DFT results

PBEsol+DMFT run on Cu₃Cd₃S₂Se₄ in P3̄m1 finished: calculated band gap = 0.0 eV
rVV10 run on β-divanadium pentoxide, -1.2% biaxial strain in the (001) plane finished: volume = 12 Å³/atom [measured: unstrained V2O5 (Pmmn): volume = 12.91 Å³/atom (diffraction)]
DFT-PBEsol run on AlLa₂SrC in P4/mmm finished: volume = 28 Å³/atom
PBEsol+U run on ordered Hg₀.₁₂₅Zn₀.₈₇₅Te in P3m1 finished: electron effective mass = 0.07 m_e
DFT (r2SCAN) run on Zn₃CdSe₃Te in R3m, on the lattice of MgZn3Se3Te finished: mean distance to the nearest neighbour = 2.473 Å, mean distance from the Cd site to its 4 nearest neighbours = 2.649 Å
PET-MAD-S 1.6 (machine-learned potential) run on CuF₃ (copper trifluoride) in P6₃22, -3% biaxial strain in the (10-10) plane finished: volume = 10 Å³/atom
DFT (r2SCAN) run on TlOsCl₆ in R3̄m finished: lattice constant a = 9.581 Å, lattice constant c = 8.244 Å, density = 4.617 g/cm³, mean distance to the nearest neighbour = 2.437 Å
DFT-PBEsol run on La₃TeS₂ in P3̄m1 finished: resistivity times mean free path, ρλ (in the basal plane) = 18.36 10⁻¹⁶ Ω m², resistivity times mean free path, ρλ (along c) = 19.78 10⁻¹⁶ Ω m², Poisson's ratio (Hill average) = 0.297, longitudinal speed of sound in a polycrystal = 4.506 km/s, transverse speed of sound in a polycrystal = 2.420 km/s, elastic Debye temperature = 268.2 K
DFT-PBEsol run on CuLiS in P6₃/mmc finished: formation energy = -0.7 eV/atom
DFT-PBEsol run on Sr₂NH (strontium nitride hydride) in P3̄m1, on the lattice of Ba2NH (remark: without LO-TO splitting) finished: highest zone-center phonon = 571 cm-1
DD-RSH-CAM run on NaO₂Cl in C2/c, +1% uniaxial strain along [001] finished: calculated band gap = 7.3 eV
DFT-PBEsol run on Re₄S₄Te₃Se in R3m finished: volume = 20 Å³/atom
DFT-PBEsol run on CaPb3Se4 in Cmmm finished: lowest optical phonon at the zone centre (negative if imaginary) = 37.30 cm⁻¹
PET-OMat-S (machine-learned potential) run on Ga₂Hf₂La in I4/mmm finished: formation energy = -0.4 eV/atom
r2SCAN+SOC run on Pt₂AlSi₂ in C2/m finished: calculated band gap = 0.0 eV
DFT-PBEsol run on RbNaCdF6 in P312 finished: bulk modulus = 20 GPa
DFT-PBEsol run on Ni₂B (dinickel boride) in P6̄2m finished: elastic constant C33 = 304.6 GPa, elastic constant C44 = 165.7 GPa, Poisson's ratio (Hill average) = 0.366, longitudinal speed of sound in a polycrystal = 6.844 km/s, transverse speed of sound in a polycrystal = 3.144 km/s, elastic Debye temperature = 513.9 K
DFT (r2SCAN) run on NiSi (nickel monosilicide) in I4₁/amd finished: volume = 11 Å³/atom [measured: NiSi (Pnma): volume = 12.10 Å³/atom (diffraction)]
DFT (r2SCAN) run on Sn₅InNi₂Sr₂ in Amm2 finished: density = 6.789 g/cm³, mean distance to the nearest neighbour = 2.709 Å, lattice constant a = 6.684 Å, lattice constant b = 6.692 Å, lattice constant c = 10.95 Å, mean distance from Sn to its nearest neighbour = 2.546 Å
SOGGA run on Ag₂AuCo in R3m, on the lattice of PtAuAg2 finished: density of states within about 0.2 eV of the Fermi level = 0.827 states/eV per atom, mean Fermi velocity = 3.810 10⁵ m/s, spin polarisation near the Fermi level = -65.76 %, largest spin moment on one atom = 1.846 μB
DFT (LDA) run on Zn₃Pt₂Sr in P6/mmm finished: formation energy = -0.6 eV/atom
DFT-PBEsol run on In₂Mg in R32 finished: volume = 24 Å³/atom
HSEsol run on ordered Mg₀.₅Zn₁.₅Pt in Cmmm finished: density of states within about 0.4 eV of the Fermi level = 0.259 states/eV per atom
PET-OMat-S (machine-learned potential) run on Al₃Rh₂Ti in P4/mmm, -0.75% biaxial strain in the (001) plane finished: lowest optical phonon at the zone centre (negative if imaginary) = 110.1 cm⁻¹
hybrid DFT (HSE06) run on Ta₂Ba₂O₇ in Imma, +3.6% shear strain between [001] and [010] finished: calculated band gap = 4.5 eV
DFT-PBEsol run on BaMgPt2Zn in I-4m2 finished: density of states within about 0.2 eV of the Fermi level = 0.358 states/eV per atom, shear modulus (Hill average) = 27.94 GPa, Young's modulus (Hill average) = 75.18 GPa, elastic constant C11 = 110.9 GPa, elastic constant C12 = 50.00 GPa, elastic constant C13 = 73.42 GPa
DFT (r2SCAN) run on CoMnZrGe in F4̄3m, +3% biaxial strain in the (001) plane finished: energy relative to the unstrained cell = 27.06 meV/atom, mean in-plane stress, positive in tension = 10.26 GPa
PET-OMat-S (machine-learned potential) run on In₂Au₂La in I4/mmm (remark: without LO-TO splitting) finished: highest zone-center phonon = 148 cm-1
PBEsol+D3(BJ) run on 2H-CuAlO2 in P63/mmc, -3.6% biaxial strain in the (11-20) plane finished: calculated band gap = 2.3 eV
DFT (r2SCAN) run on ordered Sn₀.₁₂₅Ge₀.₇₅Si₀.₁₂₅ in P3m1, at 1 GPa finished: lowest optical phonon at the zone centre (negative if imaginary) = 45.14 cm⁻¹
WC run on CuZn2Ga in P4/mmm finished: volume = 14 Å³/atom
MS-PBEl run on ZnMgLi₂As₂ in P4̄m2, 1 + 1 superlattice finished: electron effective mass = 0.11 m_e